CHGNet 0.3.0 (machine-learned potential) gives TaVMoSi6 (P2) (under 3 GPa pressure) a cell volume per atom of 13.5 Å³ per atom.
PET-OMat-S (machine-learned potential) gives Fe3SnSi (R3m) a lowest optical phonon frequency at Γ (imaginary shown as negative) of 89.30 cm⁻¹.
GLLB-SC gives matlockite (PbFCl) (P4/nmm) (at 2 GPa) a conduction-band effective mass of 0.46 m₀.
DFT-LDA predicts that a nanosheet of NiI2 has a magnetization M of 0.67 Bohr magnetons per atom.
DFT-LDA gives Al3BN4 (P-43m) a K0 of 242 GPa.
r²SCAN predicts that CoAl (P213) ((111) in-plane biaxial strain of +3.6%) has a D(E) averaged from about 0.2 eV below to about 0.2 eV above EF of 0.720 states/eV per atom.
rSCAN gives TiNbN2 (P4/mmm) a D(E) averaged from about 0.2 eV below to about 0.2 eV above EF of 0.464 states/eV per atom.
GGA-PBE gives ordered Hf0.25Zr0.75O2 (I-42m) (ε_[001] = +1%, uniaxial) an avg. transverse strain εT of -0.094 %.
PET-OMat-S (machine-learned potential) predicts that ordered WS0.5Se1.5 (P-3m1) (20% unlike-species pairs, P-3m1 ordering) (remark: doubtful: it includes the strain energy of another functional's geometry) has an enthalpy of formation of -0.60 eV atom⁻¹.
In experiments on SiO2 (C2221), the volume is 15.08 Å³/atom (diffraction). MACE-MPA-0 (machine-learned potential) predicts that orthorhombic tridymite (SiO2) (C2221) has a cell volume per atom of 15.8 Å³ per atom.
PW91 predicts that spinel CoRh2O4 has a computed electronic band gap of 0.43 eV.
PET-MAD-S 1.6 (machine-learned potential) predicts that ordered Ti0.5Zr0.5N (P4/mmm) (under 4 GPa pressure) has a lowest optical phonon frequency at Γ (imaginary shown as negative) of 200.0 cm⁻¹.